Calculated properties

Calculations on Hf2TaSi2 (space group P4/mbm) with r2SCAN yield a bulk elastic modulus of 175 GPa. With r²SCAN+rVV10, we obtain for As2BaSe4 (space group No. 14) a bulk elastic modulus of 28 GPa. With r²SCAN+rVV10, we obtain for Bi16FeGe16Te47 (space group No. 1) a bulk elastic modulus of 23 GPa. With r²SCAN+rVV10, we obtain for AsS2Tl (space group No. 14) a bulk elastic modulus of 22 GPa. Calculations on Zr2Au3 (space group P4/nmm) with r²SCAN+rVV10 yield a bulk elastic modulus of 158 GPa. With r2SCAN, we obtain for Al35As36Ni (space group No. 164) a bulk elastic modulus of 94 GPa. Calculations on TlTmS2 (space group R-3m) with r²SCAN+rVV10 yield a bulk elastic modulus of 55 GPa. Calculations on CdOSr3 (space group No. 123) with r²SCAN+rVV10 yield a bulk elastic modulus of 40 GPa. Calculations on Cu9NaSi3 (space group No. 12) with r2SCAN yield a bulk elastic modulus of 129 GPa. With r2SCAN, we obtain for Al4MnSe8Zn (space group No. 81) a bulk elastic modulus of 42 GPa. With r2SCAN, we obtain for LaMg4Rh2 (space group No. 136) a bulk elastic modulus of 69 GPa. Calculations on N3ScTi2 (space group No. 164) with r2SCAN yield a bulk elastic modulus of 266 GPa. With r2SCAN, we obtain for Ge2MnZr (space group No. 55) a bulk elastic modulus of 91 GPa. With r²SCAN+rVV10, we obtain for Rb3SbSe3 (space group No. 198) a bulk elastic modulus of 15 GPa. With r²SCAN+rVV10, we obtain for Ba2NiZn (space group No. 160) a bulk elastic modulus of 18 GPa. With r2SCAN, we obtain for BaW31 (space group Fm-3m) a bulk elastic modulus of 291 GPa. Calculations on Cd3Sb16Sn8WZn4 (space group No. 82) with r²SCAN+rVV10 yield a bulk elastic modulus of 48 GPa. With r²SCAN+rVV10, we obtain for Ag2O3Te (space group No. 14) a bulk elastic modulus of 55 GPa. Calculations on AlAuNi2 (space group No. 123) with r2SCAN yield a bulk elastic modulus of 181 GPa. Calculations on PbSnTe2 (space group No. 123) with r²SCAN+rVV10 yield a bulk elastic modulus of 46 GPa. Calculations on zinc-blende InSb (space group F-43m) with r²SCAN+rVV10 yield a bulk elastic modulus of 46 GPa. Experimentally, it has a bulk modulus of 46.9 GPa. Calculations on F48NiRu8Sr7 (space group No. 1) with r2SCAN yield a bulk elastic modulus of 42 GPa. With r2SCAN, we obtain for GaO4Pt (space group No. 65) a bulk elastic modulus of 213 GPa. With r²SCAN+U, we obtain for O6V2Zn (space group No. 15) a bulk elastic modulus of 65 GPa. Experimentally, O6V2Zn (monoclinic ambient phase, C2/m) has a bulk modulus of 129 GPa (300 K, high-pressure synchrotron powder XRD). With r²SCAN+rVV10, we obtain for CrTa2O6 (space group P42/mnm) a bulk elastic modulus of 240 GPa. With r²SCAN+rVV10, we obtain for AgInMgSe3 (space group No. 81) a bulk elastic modulus of 52 GPa. Calculations on BaCuSe3Y (space group No. 63) with r2SCAN yield a bulk elastic modulus of 50 GPa. Calculations on PtZn4 (space group No. 87) with r2SCAN yield a bulk elastic modulus of 135 GPa. With r2SCAN, we obtain for MnRu2Ta (space group No. 225) a bulk elastic modulus of 237 GPa. With r2SCAN, we obtain for Hf2Sb5ZnZr8 (space group No. 97) a bulk elastic modulus of 121 GPa. Calculations on Hf2MgPt2 (space group No. 127) with r2SCAN yield a bulk elastic modulus of 152 GPa. Calculations on Co3Pt7 (space group No. 12) with r²SCAN+rVV10 yield a bulk elastic modulus of 253 GPa.